Computed values

According to r2SCAN+U+rVV10, triclinic Fe$_2$O(SO$_4$)$_2$·8H$_2$O (#2) has a calculated least direct gap of 3.38 eV. At the HSE level, monoclinic GdCd$_4$O(BO$_3$)$_3$ (#8) shows a calculated least direct gap of 3.78 eV. At the r2SCAN+rVV10 level, Bi5Fe3O12 (P1) shows a calculated least direct gap of 1.73 eV. According to HSE, cubic FeN (#216) has a calculated least direct gap of 2.41 eV. At the r²SCAN level, trigonal LaAg$_2$InO$_4$ (#147) (spin-unpolarized) shows a calculated least direct gap of 0.98 eV. At the r²SCAN level, monoclinic CuGa$_2$Si$_2$N$_5$ (#9) shows a calculated least direct gap of 1.82 eV. According to r2SCAN+U, epsilon-Fe$_2$O$_3$ has a calculated least direct gap of 2.26 eV. Experimentally, Fe2O3 (Pna21) has a band gap of 2.1 eV (film, Tauc plot). At the HSE level, rhombohedral W$_4$S$_9$ (#160) shows a calculated least direct gap of 2.04 eV. At the r²SCAN level, monoclinic Sr$_2$ZnI$_6$ (#12) shows a calculated least direct gap of 3.77 eV. According to r2SCAN+U, BaYNiO4 (P-1) has a calculated least direct gap of 0.48 eV. At the r2SCAN+U level, rhombohedral Li$_2$Mn(O$_2$)$_3$ (#148) shows a calculated least direct gap of 2.15 eV. According to HSE, rhombohedral MgTcO$_3$ (#161) has a calculated least direct gap of 2.95 eV.